Simulation summary

| formula | symmetry | case | theory | volume [Å³ per atom] | expt. |
|---|---|---|---|---|---|
| SiPN$_{3}$ | Amm2 | - | PET-OMat-S (machine-learned potential) | 11 | - |
| Sn | P6$_{3}$/mmc | - | DFT-PBE | 37 | Sn (I41/amd): volume 27.06 Å³/atom (298 K, diffraction) |
| SnSSe | C2/m | - | PBE+D3(BJ) | 24 | - |
| tantalum silicide Ta$_{2}$Si | I4/mcm | - | DFT-PBEsol | 16 | - |
| potassium mercury arsenide K$_{4}$HgAs$_{2}$ | R$\bar{3}$m | - | DFT-PBEsol | 37 | volume 37.93 Å³/atom (diffraction) |
| ScSbSeTe$_{2}$ | Cm | - | PBE+D3(BJ) | 27 | - |
| PrN | Fm-3m | - | DFT-PBE | 16 | volume 16.73 Å³/atom (diffraction) |
| silver cobalt oxide Ag$_{4}$CoO$_{3}$ | Cc | - | PBE+U | 15 | - |
| GeSi11 | P-4m2 | +3.6% biaxial strain in the (001) plane | DFT (LDA) | 21 | - |
| lanthanum yttrium aluminum oxide LaYAl$_{2}$O$_{6}$ | I$\bar{4}$2m | - | CHGNet 0.3.0 (machine-learned potential) | 11 | - |
| SnGeO4 | Pnc2 | - | DFT-PBEsol | 11 | - |
| Ru$_{4}$GeC$_{3}$ | R3m | - | SevenNet-l3i5 (machine-learned potential) | 13 | - |